Simulation summary

We ran rev-vdW-DF2 on a sheet of MgSiS3 and found that its E_form is -0.7 eV/atom.

We ran PET-OMat-S (machine-learned potential) on NiTc in P4/mmm (3/3 SL) and found that its mean atomic volume is 13 Å^3/atom.

We ran r2SCAN meta-GGA on fcc Sc and found that its density ρ is 2.972 g/cc, its avg. NN distance rNN is 3.287 Å, its cell parameter a is 4.649 Å and its mean Sc–neighbor distance (12 nearest neighbors) is 3.287 Å. In the lab, it shows a = 4.541 Å (diffraction). In the lab, Sc (α, P63/mmc) shows a density of 2.989 g/cm³ (273 K).

We ran DFT (PBE) on Hg2STe2Zn in P3m1 and found that its density ρ is 6.729 g/cc, its avg. NN distance rNN is 2.675 Å, its cell parameter a is 4.423 Å, its c lattice constant is 10.98 Å and its mean Zn–neighbor distance (4 nearest neighbors) is 2.624 Å.